Computed values

Crystal, Symmetry, Theory, Average volume per atom [Å³/atom], measured
ZnCdS2, "P-4m2, No. 115", Stillinger-Weber (force field), 22, -
NiCoGeSi, "Pmc2_1, No. 26", DFT-PBEsol, 12, -
BST 50/50 (BaSrTi2O6), "I4mm, No. 107", RPBE, 13, -
TlLi3Te3, "Pm-3m, No. 221", MACE-MPA-0 (machine-learned potential), 32, -
PtRh, "P4/mmm, No. 123", PET-OMat-S (machine-learned potential), 15, -
β-tritin tetranitride, "P6_3/m, No. 176", PET-OMAD-S+D3(BJ) (machine-learned potential), 16, -
Na3K, "Fm-3m, No. 225", PET-OMAD-S (machine-learned potential), 44, -
CoFe, C2/m, DFT-PBE, 12, CoFe (Pm-3m): volume 11.66 Å³/atom (diffraction)